Calculated properties

A thin (10-11)-oriented layer of Te (roughly 10 Å in thickness, outermost Te sites occupied by S) was studied in HSE06+D3(BJ), where its valence band maximum below the vacuum level equals 5.8 eV.
CdMnSeTe (R3m) was studied in GGA-PBE (remark: not the ground state; doubtful: it includes the strain energy of another functional's geometry), where its E_f equals -0.4 eV atom⁻¹.
Neutral interstitial O (O_i) in La2Si3O9 (P63/m) (pure-element reservoirs, 28-atom supercell) was studied in DFT-LDA, where its energy of formation equals 0.9 eV.
The (0001) face of Tl-Pb compound Tl3Pb (P63/mmc) (11.2-Å-thick slab) was studied in DFT-LDA (remark: doubtful), where its mean density of states in a window of roughly ±0.2 eV centred on EF equals 0.489 states/eV per atom.
The (110) face of SnSSe (Imma) (5.3-Å-thick slab) was studied in GGA-PBEsol, where its surface energy γ equals 0.3 J/m².
Within HSE, SnGe4STe4 (Cm) is found to have a computed largest gap near EF of 0.632 eV and a computed E_gap (HOMO-LUMO) of 0.632 eV.
The (110) face of ordered Hf0.5Ti0.5Si2 (F222) (4.3-Å-thick slab) was studied in GGA-PBEsol, where its mean density of states in a window of roughly ±0.2 eV centred on EF equals 0.471 states/eV per atom.
An Al substitutional on Si (Al_Si) (site 5 of 13) in GeSi13 (R3m) (1/39 substitution) was studied in GGA-PBE (remark: doubtful: the k-points may have missed a band edge, or a crossing of bands), where its computed largest gap near EF equals 0.431 eV and its computed E_gap (HOMO-LUMO) equals 0.000 eV.
InGaAl4As6 (C222) was studied in rev-vdW-DF2, where its E_f equals -0.4 eV atom⁻¹.
Within GGA-PBE, a sheet of InGaS2 is found to have a mean nearest-neighbour (NN) spacing of 2.402 Å, a vertical height h between the lowest and highest atoms of 4.936 Å, an a-axis lattice constant of 6.521 Å, an avg. distance from In to its 4 NNs of 2.583 Å and an avg. distance from Ga to its 4 NNs of 2.430 Å.
the Ti-Co-Cu compound TiCoCu2 (Pmmm) was studied in DFT-LDA, where its magnetic moment per atom equals 0.1 μB/atom.
The (010) face of pyrite-type PdSe2 (9.4-Å-thick slab) was studied in PET-OMat-S (machine-learned potential), where its surface energy γ equals 0.2 J/m².
Within PET-OMat-S (machine-learned potential), Mg3Cd3Te5Se (Cm) is found to have a transverse elastic wave velocity in the polycrystal of 1.682 km s⁻¹ and a θD^el of 173.2 K.
An Al substitutional on Ge (Al_Ge) in In2GeSiO7 (Cm) (1/4 substitution) was studied in HSE06+D3(BJ)-ATM, where its computed largest gap near EF equals 2.496 eV, its computed E_gap (HOMO-LUMO) equals 1.748 eV, its net spin magnetic moment per cell equals 1 μ_B and its largest atomic spin magnetic moment equals 0.405 μ_B.
Sn2Ge3S2Te3 (Cm) was studied in PET-MAD-S 1.6 (machine-learned potential) (remark: without LO-TO splitting), where its top zone-centre optical mode equals 254 cm^-1.
Within GGA-PBE, the (001) face of theta-Al2O3 (22.0-Å-thick slab) is found to have a valence band maximum below the vacuum level of 6.5 eV.
ZrGeSi2N4O2 (P1) was studied in DFT-LDA, where its avg. distance from Zr to its 4 NNs equals 2.022 Å.
Within PET-OMat-S (machine-learned potential), the (010) face of WMoGeSi3 (Amm2) (4.6-Å-thick slab) is found to have a surface energy γ of 1.8 J/m².
Within GGA-PBEsol, the (001) face of B20 NiSi (4.5-Å-thick slab) is found to have a work function φ of 4.8 eV. Experimentally, NiSi (Pnma) has a work function of 4.82 eV.
VTaC2 (vanadium tantalum carbide) (P4/mmm) was studied in GGA-PBE, where its C13 equals 117.1 GPa, its C33 equals 686.7 GPa, its C44 equals 180.8 GPa, its Hill-averaged Poisson ratio equals 0.217, its polycrystalline P-wave velocity equals 7.579 km s⁻¹ and its transverse elastic wave velocity in the polycrystal equals 4.557 km s⁻¹.
The (100) face of cristobalite-type BAsO4 (I-4) (9.0-Å-thick slab) was studied in GGA-PBEsol, where its electron affinity (EA) equals 5.3 eV.
An In substitutional on Zn (In_Zn) (7-fold site) in SrHfZn4Sb4 (strontium hafnium zinc antimonide) (P2/m) (12.5% In substitution) was studied in GGA-PBEsol, where its a-axis lattice constant equals 6.863 Å, its cell length b equals 4.935 Å, its lattice constant c equals 7.000 Å, its average distance from the dopant site to its 7 nearest neighbors equals 3.007 Å and its relative change in volume per atom equals 2.662 %.
Within MACE-MPA-0 (machine-learned potential), ErTlSeTe (R3m) is found to have a shear modulus (VRH average) of 19.90 GPa, a Young's modulus (Voigt–Reuss–Hill average) of 49.88 GPa, a C11 of 62.64 GPa, a C12 of 16.08 GPa, a C13 of 22.18 GPa and a C33 of 56.98 GPa.
A P substitutional on Se (P_Se) (site 2 of 3) in ordered GaSe0.75S0.25 (P3m1) (1/12 substitution) was studied in PBE+D3, where its computed largest gap near EF equals 0.494 eV and its computed E_gap (HOMO-LUMO) equals 0.000 eV.
Within DFT-LDA, a 2D sheet of C (R-3m) (3L) (remark: doubtful) is found to have a work function φ of 4.5 eV. Experiment gives C (graphene, P63/mmc) a work function of 4.5 eV (monolayer, UPS).
Within vdW-DF2, a neutral interstitial Cu atom (Cu_i) in Janus PtSSe (pure-element reservoirs, 27-atom supercell) (remark: doubtful: it includes the strain energy of another functional's geometry) is found to have an energy of formation of 2.8 eV.
The (0001) face of corundum-type V2O3 (R-3c) (7.2-Å-thick slab) was studied in WC, where its magnetic moment per atom equals 0.7 μB/atom.
Within GGA-PBE, the Ti-Nb compound Ti5Nb (Cm) is found to have a mean density of states in a window of roughly ±0.2 eV centred on EF of 1.292 states/eV per atom.
Within PBE+D3(BJ), the (11-20) surface of In2GaSb3 (P3m1) (9.0 Å film) (remark: doubtful: it includes the strain energy of another functional's geometry) is found to have a surface energy γ of 0.5 J/m².
Within PET-OMAD-S (machine-learned potential), a sheet of PdTaNbSe6 (Cm) (1 layer) (remark: doubtful: it includes the strain energy of another functional's geometry) is found to have an E_f of -0.7 eV atom⁻¹.
Within GGA-PBEsol, the (11-20) face of Re-Ru compound ReRu (R-3m) (9.5-Å-thick slab) is found to have a surface energy γ of 3.3 J/m².
W2MoTaN4 (tungsten molybdenum tantalum nitride) (P3m1) was studied in GGA-PBE, where its E_f equals -0.5 eV atom⁻¹.